Measurements on WCl6 (R-3) find a volume of 25.50 Å³/atom (diffraction). vdW-DF3-opt2 predicts that alpha-tungsten hexachloride has a volume of 25 Å³ per atom.

In experiments on Bi2S3 (Pnma), the volume is 25.35 Å³/atom (diffraction). revTPSS gives stibnite-type bismuth sulfide a volume of 25 Å³ per atom.

Measurements on Cs2Ba3(P2O7)2 (P212121) find a volume of 17.60 Å³/atom (296 K, diffraction). optB88-vdW gives Cs2Ba3(P2O7)2 (space group P212121) a volume of 18 Å³ per atom.

When TiCr2 (P63/mmc) is measured, the volume is 14.05 Å³/atom (diffraction). DFT-PBEsol predicts that C14 TiCr2 (space group P63/mmc) has a volume of 13 Å³ per atom.

Experiment gives Ag6Mo10O33 (P-1) a volume of 13.71 Å³/atom (diffraction). HSE06+D3 predicts that Ag6Mo10O33 (space group P-1) has a volume of 13 Å³ per atom.

In the lab, BiOBr (P4/nmm) shows a volume of 20.64 Å³/atom (diffraction). vdW-DF-cx predicts that matlockite-type bismuth oxybromide has a volume of 21 Å³ per atom.

When LaSe (Fm-3m) is measured, the volume is 27.82 Å³/atom (diffraction). SCAN gives rock-salt lanthanum monoselenide (space group Fm-3m) a volume of 28 Å³ per atom.

When YFeO3 (Pnma) is measured, the volume is 11.19 Å³/atom (diffraction). HSEsol predicts that orthorhombic yttrium orthoferrite has a volume of 11 Å³ per atom.

As measured, Co2FeGa (Fm-3m) has a volume of 11.80 Å³/atom (diffraction). vdW-DF3-opt2 predicts that Heusler Co2FeGa has a volume of 11 Å³ per atom.

When CuGaS2 (I-42d) is measured, the volume is 18.75 Å³/atom (diffraction). DFT-PBEsol gives chalcopyrite copper gallium sulfide (space group I-42d) a volume of 18 Å³ per atom.

When BaIrO3 (Pm-3m) is measured, the volume is 13.79 Å³/atom (diffraction). r2SCAN+D4 gives BaIrO3 (space group Pm-3m) a volume of 13 Å³ per atom.

In experiments on TaSi2 (P6422), the volume is 14.47 Å³/atom (diffraction). vdW-DF3-opt2 gives C40 TaSi2 (space group P6422) a volume of 15 Å³ per atom.

In experiments on NaNbO3 (Pbcm), the volume is 11.88 Å³/atom (diffraction). rev-vdW-DF2 gives P-phase sodium niobate a volume of 12 Å³ per atom.

Experiment gives NiSi (Pnma) a volume of 12.15 Å³/atom (diffraction). r2SCAN0 predicts that orthorhombic nickel monosilicide (space group Pnma) has a volume of 12 Å³ per atom.

As measured, Ba2V2Te2O11 (P21/m) has a volume of 16.18 Å³/atom (293 K, diffraction). vdW-DF3-opt2 gives Ba2V2Te2O11 (space group P21/m) a volume of 16 Å³ per atom.

BLYP gives lanthanum oxysulfate (space group C2/c) a volume of 15 Å³ per atom.

When NaMnF3 (Pnma) is measured, the volume is 12.76 Å³/atom (diffraction). vdW-DF3-opt2 predicts that NaMnF3 (space group Pnma) has a volume of 13 Å³ per atom.

In experiments on AlVTe2O8 (P21/c), the volume is 13.05 Å³/atom (298 K, diffraction). rVV10 predicts that AlVTe2O8 (space group P21/c) has a volume of 13 Å³ per atom.

Experiment gives Cs2AgInCl6 (Fm-3m) a volume of 28.68 Å³/atom (213 K, diffraction). vdW-DF3-opt2 gives Cs2AgInCl6 double perovskite (space group Fm-3m) a volume of 28 Å³ per atom.

DFT-PBE gives tetragonal Nb5Ge3 a volume of 17 Å³ per atom.

When LaP (Fm-3m) is measured, the volume is 27.18 Å³/atom (diffraction). vdW-DF3-opt2 predicts that B1 lanthanum phosphide has a volume of 27 Å³ per atom.

r2SCAN0 predicts that CaB4O7 (space group P21/c) has a volume of 10 Å³ per atom.

Measurements on Cs2HfF6 (P-3m1) find a volume of 19.65 Å³/atom (diffraction). revPBE gives cesium hexafluorohafnate (space group P-3m1) a volume of 23 Å³ per atom.

As measured, LaRu2 (Fd-3m) has a volume of 19.05 Å³/atom (diffraction). r2SCANh predicts that C15 LaRu2 has a volume of 19 Å³ per atom.

Experiment gives Cu3Au (Pm-3m) a volume of 13.08 Å³/atom (diffraction). vdW-DF-cx gives L12 Cu3Au a volume of 13 Å³ per atom.

revPBE gives orthorhombic potassium cyanide (space group Pmmn) a volume of 26 Å³ per atom.

Measurements on Pb3O4 (P42/mbc) find a volume of 18.20 Å³/atom (293 K, diffraction). DFT-r2SCAN gives minium (red lead) a volume of 19 Å³ per atom.

r2SCANh gives MgZn2-type GdRu2 a volume of 18 Å³ per atom.

Measurements on TiS2 (P-3m1) find a volume of 18.96 Å³/atom (diffraction). vdW-DF2 gives 1T-titanium disulfide a volume of 21 Å³ per atom.

DFT-PBEsol gives cobalt ferrite (space group Imma) a volume of 10 Å³ per atom.

When Si (Fd-3m) is measured, the volume is 20.02 Å³/atom (300 K, diffraction). optB86b-vdW predicts that diamond cubic silicon (space group Fd-3m) has a volume of 20 Å³ per atom.

Experiment gives Sb2O3 (Fd-3m) a volume of 17.17 Å³/atom (diffraction). AM05 predicts that antimony trioxide (space group Fd-3m) has a volume of 18 Å³ per atom.